According to LDA, ScYAlN3 (P3m1) has a C33 of 448.4 GPa, a C44 of 133.2 GPa, a Poisson's ratio from the Hill-averaged bulk and shear moduli of 0.247, a longitudinal wave speed cL in a polycrystal of 8.735 km/s, an isotropic aggregate VS of 5.060 km/s and an elastic-constant Debye temperature TD of 751.8 K.

According to PBE+D3(BJ), TiZrTaNbS8 (P2/m) has an atomic volume of 19.0 A^3/atom.

At the PBE level, C6PbSi5 (No. 157) shows a total (electronic + ionic) dielectric constant of 12.6.

At the PBEsol level, NiSbYb half-Heusler shows an atomic volume of 20.5 A^3/atom. In the lab, it shows a volume of 20.23 Å³/atom (diffraction).

According to MACE-MPA-0 (machine-learned potential), AlGaInO6Sc (No. 146) (+1.5% uniaxial strain along [0001]) has a strain energy of 1.666 meV/atom and a uniaxial stress (tension positive) of 3.306 GPa.

According to PBE+D3(BJ), tin antimonide (No. 123) has a DOS near EF (about ±0.2 eV) of 0.541 states/eV per atom.

According to PBEsol, Cu3Au-type Ir3Pa (+1.2% biaxial strain in the (001) plane) has an atomic volume of 16.7 A^3/atom. As measured, unstrained Ir3Pa (Pm-3m) has a volume of 16.57 Å³/atom (diffraction).

According to PBEsol, HfWN2 (Cm) has an atomic volume of 10.8 A^3/atom.